Benchmark for β-KBiS2

Volume: measured: 27.18 Å³/atom (293 K, diffraction) | calculated: MACE-MPA-0 (machine-learned potential) 27.95 Å³/atom; SevenNet-l3i5+D3(BJ) (machine-learned potential) 26.64 Å³/atom; DFT (PBE) 27.88 Å³/atom; DFT (PBEsol) 26.59 Å³/atom; hybrid DFT (HSE06) 27.17 Å³/atom; rev-vdW-DF2 26.95 Å³/atom; PBE+D4 26.9 Å³/atom; PET-OMAD-S (machine-learned potential) 26.58 Å³/atom; MACE-MPA-0+D3(BJ) (machine-learned potential) 26.63 Å³/atom; DFT (LDA) 25.73 Å³/atom; PET-MAD-S 1.6 (machine-learned potential) 27.4 Å³/atom; DFT (r2SCAN) 27.28 Å³/atom; SevenNet-l3i5 (machine-learned potential) 27.89 Å³/atom; PBEsol+D3(BJ) 25.88 Å³/atom
Band gap: measured: 1.55 eV (powder, diffuse reflectance) | calculated: DFT (r2SCAN) 1.78 eV; GW (G₀W₀@PBEsol) 2.13 eV; PBE0 2.85 eV; HSE06+D3 2.17 eV; DD-RSH-CAM with spin-orbit coupling 1.83 eV; GW (G₀W₀@PBE) 2.13 eV; DFT (LDA) 1.36 eV; GW (G₀W₀@r²SCAN) 2.35 eV; DFT (PBEsol) 1.40 eV; SCAN 1.58 eV; DFT (PBE) 1.44 eV; mBJ 2.27 eV; r²SCAN+rVV10 1.78 eV; PBE+D3 1.42 eV
Lattice constant a: measured: 4.13 Å (293 K, synchrotron powder diffraction) | calculated: DFT (r2SCAN) 4.128 Å; DFT (PBEsol) 4.09 Å; DFT (PBE) 4.157 Å
Lattice constant c: measured: 22.095 Å (293 K, synchrotron powder diffraction) | calculated: DFT (PBEsol) 22.01 Å; DFT (r2SCAN) 22.19 Å; DFT (PBE) 22.35 Å